Computed values

[DFT (PBEsol)] HfTiO4 (hafnium titanium oxide) (No. 12), (1 0 0) facet, 18.1 Å film: surface energy = 0.98 J/m2
[MACE-MPA-0 (machine-learned potential)] Ge3Si11 (No. 160), neutral missing Ge atom (v(Ge)) (next to 3 Ge and 1 Si), 42-atom cell, Ge-rich: E_f = 1.69 eV
[r2SCAN meta-GGA] KPt2Se3 (R-3m), neutral K vacancy, 24-atom cell (remark: doubtful): total spin moment ms of the cell = 0.335 μ_B, maximum spin magnetic moment on a single atom = 0.027 μ_B
[DFT-LDA] C, freestanding sheet: WF = 4.49 eV
[revPBE] wurtzite HgTe (P63mc), (10-10) surface, 8.0 Å film (remark: doubtful: it includes the strain energy of another functional's geometry): surface energy = 0.00 J/m2
[DFT (PBEsol)] orthorhombic NiGe: a-axis lattice constant = 5.317 Å, b lattice parameter = 3.437 Å, c = 5.731 Å, ρ_calc = 8.329 g/cm3, mean nearest-neighbour distance = 2.322 Å, shortest interatomic distance = 2.322 Å; vs measured: a = 5.381, b = 3.428, c = 5.811 Å (diffraction, on the paper's own axes)
[r2SCAN meta-GGA] TiMoC2 (R-3m), (11-20) surface, 9.1 Å film: surface energy = 3.04 J/m2
[DFT (PBE)] Mn4SbAs3 (No. 187): ρ_calc = 6.891 g/cm3, mean nearest-neighbour distance = 2.556 Å, a-axis lattice constant = 3.747 Å, c = 11.22 Å, average distance from Sb to its 6 nearest neighbors = 2.678 Å, average distance from As to its 6 nearest neighbors = 2.547 Å
[DFT (PBEsol)] LiBGeO4 (No. 82), (1 0 0) facet, 9.0 Å film: computed band-gap energy = 3.41 eV
[DFT (PBE)] Co2ZrSi2 (cobalt zirconium silicide) (No. 139), (1 0 0) facet, 5.6 Å film: WF = 4.49 eV
[DFT (PBE)] Hf4CN (No. 65), (1 0 0) facet, 7.6 Å film: WF = 3.62 eV
[r2SCAN+rVV10] rock-salt YBi (No. 225), (0 0 1) facet, 19.0 Å film: WF = 4.10 eV
[DFT-LDA] PtSeTe (No. 156), freestanding sheet, 4 layers: DOS within ~0.2 eV of EF = 0.322 states/eV per atom
[r2SCAN meta-GGA] alpha-GeSe (No. 62), freestanding sheet, 1 layer (remark: doubtful: it includes the strain energy of another functional's geometry): enthalpy of formation = -0.13 eV/atom
[LDA (VWN)] Na4BaS2I2 (No. 123): computed largest energy gap near the Fermi level = 1.859 eV, computed energy of the lowest unoccupied state relative to the highest occupied state = 1.859 eV
[DFT-LDA] TiNiGeSi (Pmn21), (100) surface, 7.6 Å film: DOS within ~0.2 eV of EF = 0.500 states/eV per atom
[DFT (PBEsol)] InVO3 (indium vanadium oxide) (No. 62): enthalpy of formation = -1.90 eV/atom
[DFT (PBEsol)] FeB-type TiSi (No. 62): a-axis lattice constant = 6.456 Å, b lattice parameter = 3.620 Å, c = 4.962 Å, ρ_calc = 4.350 g/cm3, mean nearest-neighbour distance = 2.467 Å, shortest interatomic distance = 2.390 Å; vs measured: a = 6.55, b = 3.64, c = 4.99 Å (published cell of synthetic TiSi, on the paper's own axes), density 4.24 g/cm³ (orthorhombic)
[r2SCAN meta-GGA] fcc LaH3, (1 1 0) facet, 5.8 Å film: ionisation energy = 2.71 eV
[DFT (PBE)] BiSbAs2O10 (No. 2): enthalpy of formation = -1.04 eV/atom
[HSE06@PBE] GeSi3 (P2/m), (100) surface, 19.2 Å film, hydrogen-capped: computed smallest direct gap = 1.496 eV
[WC] Sc3SbAs2Se3Te6, freestanding sheet: enthalpy of formation = -0.71 eV/atom
[DFT (PBEsol)] Al4HfZrC5 (R3m), neutral Hf-on-Al antisite (site 2 of 4), 33-atom cell, from the pure elements: E_f = -0.53 eV
[HSE06@PBE] Ge3Si7 (No. 8): computed largest energy gap near the Fermi level = 1.180 eV, computed energy of the lowest unoccupied state relative to the highest occupied state = 1.180 eV; vs measured: Si0.70Ge0.30 (alloy, amorphous): optical gap 1.5 eV (film, hydrogenated (a-Si1-xGex:H))
[r2SCAN+rVV10] BiSbSeTe2 (No. 11), freestanding sheet, 1 layer: E_vac − E_CBM = 4.39 eV
[DFT (PBEsol)] intermetallic RuIr (No. 164), (10-10) facet, 7.0 Å film: WF = 5.25 eV
[DFT (PBEsol)] LiTaO3 (lithium tantalum oxide) (No. 12) (remark: doubtful): me* = 1.27 mₑ
[DFT (PBE)] Ti4CN (No. 65), (1 0 0) facet, 3.5 Å film: surface energy = 2.51 J/m2
[WC] K2SnAs2 (potassium tin arsenide) (No. 15), substitutional Bi on the Sn site (Bi(Sn)), 1 in 6: computed largest energy gap near the Fermi level = 0.430 eV, computed energy of the lowest unoccupied state relative to the highest occupied state = 0.100 eV
[SevenNet-0 (machine-learned potential)] Al (No. 225), substitutional Zn (Zn(Al)), 1 in 27: substitution energy E_sub = 0.07 eV
[DFT-LDA] GeBiSbTe4 (No. 160), substitutional Al on the Ge site (Al(Ge)), 1 in 4 (remark: doubtful: it includes the strain energy of another functional's geometry): substitution energy E_sub = -0.29 eV
[DFT (PBEsol)] In5AlN6 (indium aluminum nitride) (No. 156), neutral missing In atom (v(In)) (site 1 of 5), 36-atom cell: total spin moment ms of the cell = 2.96 μ_B, maximum spin magnetic moment on a single atom = 0.569 μ_B